Computed values

Calculations on rhombohedral InSc2AlO6 (space group R3) (+0.5% isotropic strain within the (0001) plane) with DFT-LDA yield a calculated lowest direct bandgap of 3.619 eV. Calculations on 3R-copper scandium oxide (at p = 6 GPa) with DFT (PBE) yield a mean atomic volume of 12.7 Å3/atom. As measured, CuScO2 (R-3m) at ambient pressure has a volume of 12.75 Å³/atom (diffraction). With DFT (PBE), we obtain for monoclinic CSi3 (space group C2) a mean atomic volume of 15.1 Å3/atom. Calculations on trigonal Ti2YScO6 (space group P3m1) with DFT (PBE) yield an electronic DOS in a window of about ±0.2 eV centered on the Fermi energy of 0.246 states/eV per atom.